| compound | space group | case | functional | remark | result | measured |
|---|---|---|---|---|---|---|
| ordered Sn0.5Si0.5O2 | Pc, monoclinic | (010) face, 16.0 Å thick film | HSE06@PBE | - | theoretical smallest direct gap 4.632 eV | - |
| MgZnSe2 | R3m | - | SevenNet-0 (machine-learned potential) | - | V/N 25 Å³ per atom | - |
| AlPb2VO6 | Amm2 | - | LDA | - | cell parameter a 7.527 Å; b-axis length 5.429 Å; c-axis length 5.478 Å | - |
| Cd2ZnTe3 | P3m1 | neutral Zn vacancy (site 2 of 2), 36-atom cell, from the pure elements | SevenNet-0 (machine-learned potential) | - | E_form 1.6 eV | - |
| Cu2TlInSe4 | I-4 | Zn substituting for Cu (site 2 of 2), 1 in 8 | PET-OMat-S (machine-learned potential) | - | substitution energy -0.7 eV | - |
| LaYNb2O8 | C2, monoclinic | Hf atom occupying a Nb lattice site (HfNb) (site 2 of 2), substitution level 1/4 | PBEsol | - | cell parameter a 7.123 Å; b-axis length 11.11 Å; c-axis length 5.128 Å; mean distance between the dopant and its 4 nearest neighbours 2.003 Å; relative change in mean atomic volume 0.446 % | - |
| AuCu3-type LaPd3 | - | (111) face, 9.6 Å thick film | PBE | - | theoretical bandgap 0.0 eV | bulk LaPd3 (Pm-3m): band gap 0 eV (a metal, no gap) |
| CoPd | R-3m | (11-20) surface, 9.2 Å film | PBEsol | - | total magnetic moment per atom 1.1 Bohr magnetons per atom | - |
| ZnGePAs | R3m, rhombohedral | (11-20) face, 5.9 Å thick film | LDA | doubtful: it includes the strain energy of another functional's geometry | surface energy γ 0.9 J m-2 | - |
| TiTe2 | Fd-3m, cubic | (001) face, 8.1 Å thick film | PBEsol | - | surface energy γ 0.4 J m-2 | - |
| tetragonal zircon BiVO4 | I4_1/amd, tetragonal | (110) face, 10.3 Å thick film | HSE06 | - | electron affinity 4.8 eV | - |
| InAl2P2As | Imm2, orthorhombic | (100) face, 6.0 Å thick film | PBEsol | - | mean distance to the closest neighbouring atom 2.394 Å; vertical distance between the film's topmost and bottommost nuclei 4.718 Å; minimum nearest-neighbour distance 2.327 Å | - |
| Sn2SSe | Amm2 | sheet, 1 layer | LDA | - | electron band mass 0.10 m_e | - |
| MoSTe | P3m1, trigonal | neutral S on the Te site (STe) (site 4 of 4), 36 atoms/cell | HSE06 | - | theoretical electronic gap between occupied and empty levels 0.188 eV | - |
| In2GaP3 | P3m1 | Ge substituting for P (next to 4 In), 16.7% Ge | PBEsol | - | theoretical electronic gap between occupied and empty levels 0.000 eV | - |
| ReAg2Cl6 | R-3 | neutral Ag vacancy, 36-atom cell, from the pure elements | rev-vdW-DF2 | - | E_form 0.3 eV | - |
| Na2Mn2CS | P4mm, tetragonal | neutral C on the S site (CS), 24-atom supercell, referenced to the pure elements | PBE | doubtful: it includes the strain energy of another functional's geometry | E_form 1.5 eV | - |
| rhombohedral LaAlO3 | R-3c, rhombohedral | - | PBEsol | - | theoretical bandgap 3.9 eV | band gap 5.6 eV (single crystal, optical measurement) |
| In3P2As | Cm, monoclinic | - | PBE | - | average distance between In and its 4 nearest neighbours 2.608 Å | - |
| CuSn4 | Ccce, orthorhombic | (110) face, 8.3 Å thick film | PBE | - | work function 4.1 eV | - |
| MgScAlO4 | R3m, rhombohedral | (11-20) face, 4.9 Å thick film | PBEsol | - | surface energy γ 1.5 J m-2 | - |
| CuPt-ordered Ga0.5Al0.5As | - | (11-20) face, 6.1 Å thick film | HSE06@PBE | - | theoretical bandgap 0.9 eV | - |
| W2Ga5 | - | (100)-oriented film, thickness ≈ 14 Å | PBEsol | - | cell parameter a 2.702 Å; b-axis length 9.077 Å; mean distance to the closest neighbouring atom 2.623 Å; out-of-plane distance between the outermost atoms 12.78 Å | - |
| ordered Hf0.5Ti0.5N | C2/m, monoclinic | (010) face, 4.6 Å thick film | LDA | - | mean distance to the closest neighbouring atom 2.087 Å; vertical distance between the film's topmost and bottommost nuclei 2.996 Å; minimum nearest-neighbour distance 2.037 Å | - |
| W3MoS8 | P-6m2 | In substituting for W (site 2 of 2), 1 in 12 | PBE+D3(BJ) | - | cell parameter a 3.187 Å; c-axis length 24.13 Å; mean distance between the dopant and its 6 nearest neighbours 2.531 Å; relative change in mean atomic volume 1.649 % | - |
| ordered Ta0.5Nb0.5N | P-3m1, trigonal | - | PBEsol | - | V/N 11 Å³ per atom | - |
| ordered Sc0.5In0.5N | R-3m, rhombohedral | neutral Sc on the In site (ScIn), 28 atoms/cell | PBEsol | - | mean outward relaxation of the nearest neighbours around the defect -0.052 Å; largest atomic shift in the host crystal 0.059 Å | - |
| TiNb2Co9 | Cmmm | - | PET-OMat-S (machine-learned potential) | - | bulk modulus B 203 GPa | - |
| ordered Cs2Sb1.5P1.5 | Cm, monoclinic | - | PBE | - | mean nearest-neighbour distance of P 2.142 Å | - |
| RuIr | C2/m, monoclinic | (100) face, 8.8 Å thick film | r²SCAN | doubtful: it includes the strain energy of another functional's geometry | surface energy γ 2.6 J m-2 | - |
| GeSiN2O | Cc, monoclinic | (010) face, 11.4 Å thick film | PBE | - | electron affinity 4.2 eV | - |
| Li3Ag | Fm-3m | (110) surface, 6.8 Å film | PBE+D4 | doubtful: it includes the strain energy of another functional's geometry | surface energy γ 0.7 J m-2 | - |